DFT results

According to SCAN, CaCl6Sn in R-3 (on the lattice of CaTiCl6) has a calculated minimum vertical band gap of 3.465 eV.
At the rev-vdW-DF2 level, MoNbS4 in P2/m shows a calculated bandgap of 0.00 eV.
According to PBEsol, AgAu4Bi in C2/m has a volume of 18.9 Å³ per atom.
At the r²SCAN+rVV10 level, Nb2PdTe6 in C2/m (-1.5% uniaxial strain along [010]) shows a volume of 27.1 Å³ per atom.
At the PBEsol level, AuNb in P4/mmm (+1% biaxial strain in the (001) plane) shows a N(E) within ~0.2 eV of EF of 0.831 states/eV per atom, an average Fermi velocity of 5.349 10⁵ m/s, an E_strained − E_unstrained of 1.392 meV per atom and a mean in-plane stress σ∥ (positive = tensile) of 1.289 GPa.
According to rVV10, β-oxygen in R-3m (+1% biaxial strain in the (0001) plane) (remark: doubtful: two programs disagree under rVV10) has a hole effective mass (harmonic mean over directions) of 4.182 mₑ.
According to HSE06, Ge2SeTe in P4/mmm (remark: doubtful: the k-points may have missed a band edge, or a crossing of bands) has a calculated minimum vertical band gap of 0.152 eV.
According to vdW-DF2, h-Al2Ti (+1.5% biaxial strain in the (100) plane) has a volume of 17.0 Å³ per atom. In the lab, unstrained Al2Ti (Cmmm) shows a volume of 16.09 Å³/atom (diffraction).